Crystal & Space group & Case & Method & Remark & Result & expt. \\
\hline
rhombohedral KBe$_2$(BO$_3$)F$_2$ (potassium fluoroboratoberyllate) & R32, #155 & start: r²SCAN & GW (G0W0 from r²SCAN) & - & computed electronic band gap 10.1 eV & optical gap 9.7 eV (7 K, lowest) \\
triclinic PtBrCl & P$\bar{1}$, #2 & - & r²SCAN+rVV10 & - & cell volume per atom 24 Å3/atom & - \\
hexagonal InRhY & P$\bar{6}$2m, #189 & - & r²SCAN+rVV10 & - & net magnetic moment μ 0.0 μ_B/atom & - \\
PtIn2 & Fm-3m & - & r²SCAN & - & density 10.74 g/cm^3; cohesive energy E$_c$ 4.10 eV per atom; total density of states (TDOS) at E$_F$ 0.366 per eV per atom & density 10.94 g/cm³ (damiaoite, given as specific gravity) \\
hexagonal ScHBr$_2$ & P6$_3$/mmc, #194 & - & G0W0 from r²SCAN & - & computed difference between the direct and fundamental G0W0 band gaps without excitonic effects 0.18 eV & - \\
Sr2LuNbO6 & P21/c & - & r²SCAN & - & shear elastic modulus 84 GPa; elastic modulus 213 GPa & - \\
hexagonal TaCuSe$_2$ & P6$_3$mc, #186 & - & r²SCAN & the crystal is unstable & energy to release solid Se -0.23 eV per Se atom & - \\
CuCl & P42/m & - & r²SCAN+rVV10 & - & net magnetic moment μ 0.0 μ_B/atom & - \\